PbO (Pmn21) by r²SCAN+D3(BJ) (remark: doubtful) → volume 18.2 Å³ per atom [experiment: PbO (P4/nmm): volume 19.68 Å³/atom (77 K, diffraction)]
NiSeTe (P3m1), +2% strain along [0001], no Poisson relaxation by DFT (PBEsol) → calculated band gap 0.00 eV
LaYSb2 (P4/mmm) by revTPSS → volume 31.9 Å³ per atom
Ge2Sb2Te5 (Cm), +1% biaxial strain in the (001) plane by DFT (PBEsol) (remark: doubtful) → energy relative to the unstrained cell 1.737 meV/atom
KN3 (P4/mmm) by PET-OMAD-S (machine-learned potential) → bulk modulus 23 GPa [experiment: KN3 (I4/mcm): bulk modulus 18.6 GPa (powder, X-ray equation of state)]
PbSSeSn (C2) by SCAN (remark: doubtful: it includes the strain energy of another functional's geometry) → formation energy -0.49 eV per atom
ordered Hf0.25Zr0.75O2 (Pm), cell parameters taken from HfV3O8 by DFT (PBEsol) → mean distance to the nearest neighbour 1.973 Å, mean distance from the Zr site to its 5 nearest neighbours 2.025 Å
PtTiSi (F-43m) by WC → net magnetic moment 0.06 μB per atom